Computed values

## TlAsS2 in R3m
r²SCAN results
V/N: 23 Å³/atom
lab value: TlAsS2 (P21/c): volume 25.86 Å³/atom (diffraction)

## MgCd2HgSe4 in I-42m, -1.2% biaxial strain in the (001) plane
OFR2 results
V/N: 28 Å³/atom

## Zn<sub>3</sub>Ga<sub>3</sub>Si<sub>2</sub>TaO<sub>14</sub> in P321
GGA-PBEsol results
V/N: 11 Å³/atom

## rutile SnO2 in P42/mnm, -1.2% uniaxial strain along [100]
r²SCAN results
V/N: 12 Å³/atom
lab value: unstrained SnO2 (P42/mnm): volume 11.91 Å³/atom (diffraction)